DFT results

cotunnite-type SnCl<sub>2</sub>, after r2SCAN+rVV10 structural relaxation by RPA (remark: from white Sn) -> formation energy -1.13 eV/atom [experiment: formation enthalpy -1.123 eV/atom (298 K, tabulated standard enthalpy of formation)]
hexagonal V<sub>6</sub>BaO<sub>11</sub> in P6<sub>3</sub>/mmc by r2SCANh -> theoretical least direct gap 1.02 eV
monoclinic MnCoNiLi<sub>3</sub>O<sub>6</sub> in C2 by HSE06 -> formation energy -1.81 eV/atom
C49 ZrSi<sub>2</sub> by BLYP -> bulk modulus 108 GPa
hexagonal MgBa<sub>3</sub>Sb<sub>2</sub>O<sub>9</sub> in P6<sub>3</sub>/mmc by HSE06 -> electronic permittivity 3.55
Sr2YNbO6 in P21/c by PBE0 -> volume 14.0 Å³/atom [experiment: volume 14.05 Å³/atom (293 K, diffraction)]
triclinic Mo<sub>2</sub>K<sub>2</sub>O<sub>7</sub> in P-1 by revPBE+D3 -> static dielectric constant 10.5 [experiment: static permittivity 7.5 (triclinic, ceramic, at microwave frequency)]
tetragonal Mn2Sb in P4/nmm by LAK -> formation energy -0.11 eV/atom [experiment: formation enthalpy -7.8 kcal/mol, or -0.113 eV/atom (298 K)]